Simulation summary

At the r2SCAN+SOC level, BaCa2Mg in P4mm, No. 99 (remark: doubtful: it includes the strain energy of another functional's geometry) shows a formation energy from the elements of -0.02 eV per atom.
According to PET-OMAD-S (machine-learned potential), SnZrS3 in Pnma, No. 62 has a formation energy from the elements of -1.16 eV per atom.
At the LDA level, MgZrRh in Pnma, No. 62 (remark: doubtful: it includes the strain energy of another functional's geometry) shows a formation energy from the elements of -0.53 eV per atom.
At the PBEsol level, Sr2P2O7 (strontium pyrophosphate) in C2/m, No. 12 shows a formation energy from the elements of -2.81 eV per atom.
According to r2SCAN, Pd10ZnCuBi2 in I4/mmm has a formation energy from the elements of -0.21 eV per atom.
According to MACE-MPA-0 (machine-learned potential), In4GaAs4Sb in I-4m2, No. 119 has a formation energy from the elements of -0.22 eV per atom.
According to MACE-MPA-0 (machine-learned potential), Ba2SrRuSb2O6 in P-3m1, No. 164 has a formation energy from the elements of -1.74 eV per atom.
According to MS1, PdPt3Ni6 in Pm, No. 6 (remark: doubtful: it includes the strain energy of another functional's geometry) has a formation energy from the elements of -0.14 eV per atom.
According to PET-OMat-S (machine-learned potential), Fe5PtPdNi3 in Amm2 has a formation energy from the elements of -0.09 eV per atom.
At the PBEsol level, NbRhCoGa in F-43m, No. 216 shows a formation energy from the elements of -0.41 eV per atom.
According to PBEsol+D3, BaCa4Te5 in C2/m (remark: doubtful: it includes the strain energy of another functional's geometry) has a formation energy from the elements of -1.74 eV per atom.
In experiments on Pt2Al (Pmma), the formation enthalpy is -264 kJ/mol (quoted from the de Boer 1988 and Pretorius 1991 compilations). At the mBEEF level, Pt2Al in Pnma, No. 62 shows a formation energy from the elements of -1.00 eV per atom.